Computed values

Task: estimate the r2SCAN meta-GGA result for a neutral Sn interstitial in SnCoCu2S4 [I-42m, no. 121] (32-atom cell, μi = μi(pure element)) (remark: doubtful: it includes the strain energy of another functional's geometry).
Answer: formation energy 3.9 eV

Q: What does PET-MAD-S 1.6 (machine-learned potential) give for CdS [P6_3mc, no. 186]?
A: The formation energy is -0.8 eV/atom.
In experiments on CdS (hexagonal, P63mc), the formation enthalpy is -161.9 kJ/mol.

Q: What does PBE+rVV10L give for a (110) film of FeRu (~8 Å thick)?
A: The magnetic moment is 1.5 μB/atom.

Q: What does DFT (PBE) give for AlSb [F-43m]?
A: The volume is 30 Å³/atom.
When AlSb (F-43m) is measured, the volume is 28.86 Å³/atom (diffraction).

Task: estimate the HSE06@PBE result for the (11-20) surface of Mg3SSeTe [P3m1] (10.6 Å film).
Answer: theoretical band gap 2.9 eV

Task: estimate the DFT-LDA result for Al2GaYO6 [R32, no. 155].
Answer: theoretical band gap 2.6 eV

Q: What does DFT (PBE) give for a neutral Mo antisite on the W site in MoW2Si6 [C222, no. 21] (36 atoms/cell)?
A: The mean outward shift of the defect site's first shell of neighbours is -0.004 Å and the largest shift of a host atom is 0.008 Å.

Q: What does DFT (PBEsol) give for Sr incorporated on the Y sublattice (7-fold site) in LuY2LaO6 [Pm, no. 6] (1/6 substitution)?
A: The theoretical widest gap near the Fermi level is 3.848 eV and the theoretical gap between filled and empty levels is 0.184 eV.